## CdBaSbF (P4/nmm)
PET-MAD-S 1.6 (machine-learned potential) results
atomic volume: 25.9 Å³/atom
measured: volume 25.53 Å³/atom (200 K, diffraction)

## ordered W0.4Mo0.6 (C2/m), (100) face, thickness t = 6.5 Å
r2SCAN results
remark: doubtful: it includes the strain energy of another functional's geometry
surface energy per unit area: 3.35 J/m^2

## zincblende MgO, (110) face, thickness t = 11.2 Å
r2SCAN+rVV10 results
ionization energy: 5.79 eV
measured: MgO (Fm-3m): ionisation energy 6.7 eV (MIES)

## L11 CoPt (R-3m)
PBE results
density of states within about 0.4 eV of the Fermi energy: 1.113 states/eV per atom
DOS spin polarization near E_F: -63.42 %
largest local spin magnetic moment μ_spin: 1.894 μ_B
measured: CoPt (CuAuI type, P4/mmm): ordered moment 1.6 μB (for Co, atomically ordered)

## TiS2 (I-42d), (110) face, thickness t = 9.6 Å
HSE06 results
remark: doubtful: the cells may differ in a second way, such as a distortion that only some of them made, so their differences needn't come from the stated change
ionization energy: 7.03 eV

## beta-Sn3N4 (P63/m), (0001) face, thickness t = 6.9 Å
PBEsol results
conduction band minimum below the vacuum level: 5.06 eV

## MnBi2Se4 (P-1), neutral Mn-on-Bi antisite (6-fold site), 28-atom cell
PBE results
remark: not the ground state
total magnetic moment per cell: 24 μ_B
largest local spin magnetic moment μ_spin: 4.602 μ_B

## In2PdAg5Au2 (Pm)
SevenNet-l3i5 (machine-learned potential) results
G_VRH: 11.99 GPa
Hill Young's modulus E_H: 34.33 GPa
highest zone-center phonon frequency of the computed cell: 162.7 cm^-1
mixing enthalpy with respect to R3m AuAg3In and R3m AuPd3In: -26.89 meV/atom
VRH Poisson's ratio: 0.432
longitudinal sound velocity v_l (polycrystalline): 2.996 km s⁻¹

## ordered In0.5Al0.5Sb (P3m1), neutral Al_Sb (next to 1 Al and 3 In), 36 atoms/cell
PBEsol results
remark: doubtful
total magnetic moment per cell: 0.237 μ_B
largest local spin magnetic moment μ_spin: 0.020 μ_B

## Ta2NbGe6 (C222)
MACE-MPA-0 (machine-learned potential) results
bulk modulus B: 185 GPa

## rock-salt RbF (Fm-3m)
PBE results
atomic volume: 23.6 Å³/atom
measured: volume 22.43 Å³/atom (diffraction)

## tetragonal SnO
LDA results
density of states within about 0.2 eV of the Fermi energy: 0.052 states/eV per atom

## alpha-Sn (Fd-3m), (001) face, 6.5-Å-thick slab passivated with hydrogen
LDA results
computed band-gap energy: 1.21 eV
measured: bulk Sn (α, Fd-3m): band gap 0.0 eV (0 K)

## delta-GaSe, two-dimensional (2D) nanosheet, 3-layer slab
PBE+D3(BJ) results
ionization energy: 5.32 eV
measured: GaSe (P-6m2): ionisation energy 5.4 eV (ultraviolet photoemission in ultrahigh vacuum)

## NiPtSi2 (Pmc21), (010) face, thickness t = 11.7 Å
r2SCAN+rVV10+SOC results
remark: doubtful: it includes the strain energy of another functional's geometry
surface energy per unit area: 2.51 J/m^2

## D0a Ni3Ta
SevenNet-l3i5 (machine-learned potential) results
formation energy: -0.38 eV per atom

## Ti3NbC4 (R-3m), Cl_C (next to 6 Ti), sublattice concentration 1/16
SCAN results
remark: doubtful: it includes the strain energy of another functional's geometry
substitution energy: 0.88 eV

## AlIn5As6 (P1), P_As (site 4 of 6), sublattice concentration 1/12
PBE results
computed occupied-unoccupied gap: 0.000 eV

## MoCu2Rh (P-6m2)
r2SCAN results
density of states within about 0.4 eV of the Fermi energy: 0.793 states/eV per atom

## zinc-blende GaAs (F-43m), (110) surface, 16.3 Å film
HSE06@PBE results
ionization energy: 5.25 eV
measured: ionisation energy 5.56 eV ((110) face)

## LuLaO3 (P3m1), (11-20) face, thickness t = 3.8 Å
PBE results
ionization energy: 4.59 eV

## cubic TiP2O7 (Pa-3), As_P, sublattice concentration 1/8
PBEsol results
remark: doubtful
substitution energy: 4.58 eV

## rocksalt LaSe (Fm-3m), (110) face, thickness t = 12.8 Å
rev-vdW-DF2 results
density of states within about 0.2 eV of the Fermi energy: 0.684 states/eV per atom

## ordered NaAl0.5In0.5Si2O6 (C2)
PBE results
lattice parameter a: 9.807 Å
b: 8.943 Å
cell parameter along the c axis: 5.390 Å

## Pb3SSe2 (Immm), (001) face, thickness t = 19.2 Å
PBEsol results
ionization energy: 4.47 eV

## CdAl (R-3m), (10-10) surface, 6.0 Å film
PBEsol results
E_vac − E_F: 4.30 eV

## In2NP (R3m), (11-20) surface, 3.8 Å film
r2SCAN results
conduction band minimum below the vacuum level: 3.82 eV

## Ti2ZrN3 (P-3m1), neutral Zr_Ti, 24-atom cell, chemical potentials of the pure elements
r2SCAN results
remark: doubtful: it includes the strain energy of another functional's geometry
E_f: 0.16 eV

## ordered AlP0.5As0.5 (R3m), (11-20) face, thickness t = 11.8 Å
rSCAN results
ionization energy: 5.83 eV

## TaFeN2 (P-6m2), (11-20) face, thickness t = 8.8 Å
PBE results
E_vac − E_F: 3.99 eV

## IrNiGeSi (Pmc21), (010) surface, 5.9 Å film
r2SCAN results
remark: doubtful
E_vac − E_F: 4.87 eV

## AlTi (C2/m), (010) face, thickness t = 4.4 Å
PBE results
E_vac − E_F: 3.21 eV